First-principles data

[DD-RSH-CAM with spin-orbit coupling] MgHgZn2S4 (I-42m, No. 121): calculated band gap = 3.28 eV
[GW (G0W0 from r²SCAN)] Rh2O3(II)-type gallium sesquioxide, start: r²SCAN: calculated band gap = 4.96 eV [experimental value: Ga2O3 (β, C2/m): band gap 4.6 eV]
[r²SCANh] FeSi-type OsSi (P213): calculated band gap = 1.10 eV [experimental value: band gap 0.34 eV (direct)]
[DD-RSH-CAM with spin-orbit coupling] Ba2ZnS3 (Pnma, No. 62): calculated band gap = 3.52 eV [experimental value: band gap 3.18 eV (powder, optical absorption spectrum)]
[HSE06+D3] Pb15SnO16 (Cm): calculated band gap = 2.50 eV
[HSE06] Ra3Ti2O7 (Fmm2, No. 42): calculated band gap = 4.39 eV
[HSE06] TcBe4Cd3Sn8P16 (I-4): calculated band gap = 0.00 eV
[HSE06] ordered CdTe0.25Se0.75 (I-42m, No. 121): calculated band gap = 1.47 eV
[HSE06] K2TcBr4Cl2 (I4/mmm, No. 139): calculated band gap = 2.68 eV
[HSE06] PbSi15F64 (P-43m, No. 215): calculated band gap = 5.48 eV
[vdW-DF3-opt2] HgAl2Se2 (R-3m, No. 166): calculated band gap = 1.19 eV
[DD-r²SCANH] ScSCl (Pmmn): calculated band gap = 3.64 eV